[vdW-DF-cx] ordered TaTiGe0.5Si0.5 (space group P4mm): atomic volume = 15.7 Å³/atom
[GGA-PBEsol] ordered PbHg2Se1.5S1.5 (space group P1), +1% biaxial strain in the (001) plane: wavenumber of the lowest-lying optical phonon at the Brillouin zone centre (negative if imaginary) = 16.73 cm-1, mean electronic dielectric constant ε∞ = 9.711, directionally averaged long-wavelength refractive index = 3.116
[rVV10] ordered CuGaS1.5Se0.5 (space group R3m): near-Fermi-level density of states (DOS, window half-width ≈ 0.2 eV) = 0.652 states/eV per atom
[WC] Rb4AlGa3Si2Ge2 (space group Imm2), +0.8% uniaxial strain along [001] (remark: doubtful: the gap is so narrow that the bands may be crossed or inverted): calculated bandgap energy = 0.13 eV
[rev-vdW-DF2] 2H-tungsten disulfide, -0.75% biaxial strain in the (0001) plane: calculated lowest direct bandgap = 1.899 eV; vs lab value: WS2 (P63/mmc): smallest direct gap 1.97 eV (roughly, as the A exciton's energy, at an unstated temperature, by spectroscopic ellipsometry, on exfoliated multilayer flakes)
[GGA-PBEsol] AuLa5S8 (space group I-4): CBM effective mass = 0.80 mₑ
[DFT-LDA] MgCs2I2Cl2 (space group I4/mmm), -2.25% uniaxial strain along [100]: static relative permittivity = 7.6
[r²SCAN] ordered In0.4Al0.6P (space group I-4m2): wavenumber of the lowest-lying optical phonon at the Brillouin zone centre (negative if imaginary) = 62.10 cm-1, direction-averaged lattice contribution to the thermal conductivity at 300 K = 31.16 W/m·K, κ_lat ⊥ c at 300 K = 37.87 W/m·K, isotopically pure lattice thermal conductivity κ_pure at 300 K, averaged over x, y and z = 31.22 W/m·K
[r²SCAN] PtCoO2 (space group R-3m), -1.5% biaxial strain in the (10-10) plane: strain perpendicular to the (10-10) plane = 1.203 %
[HSE] InZnY2 (space group P4/mmm) (remark: without LO-TO splitting): highest phonon wavenumber at q = 0 (without LO–TO splitting) = 156 cm-1
[CHGNet 0.3.0 (machine-learned potential)] lithium hexahydridoplatinate(IV) (space group Fm-3m), +3.6% biaxial strain in the (001) plane: strain-induced change in total energy = 1.231 meV per atom, mean in-plane stress (negative in compression) = 0.734 GPa
[WC] AuMgBa (space group P4/nmm) (remark: doubtful: it relaxed to a cell whose proportions differ from the given one's by over 8%): wavenumber of the lowest-lying optical phonon at the Brillouin zone centre (negative if imaginary) = 54.38 cm-1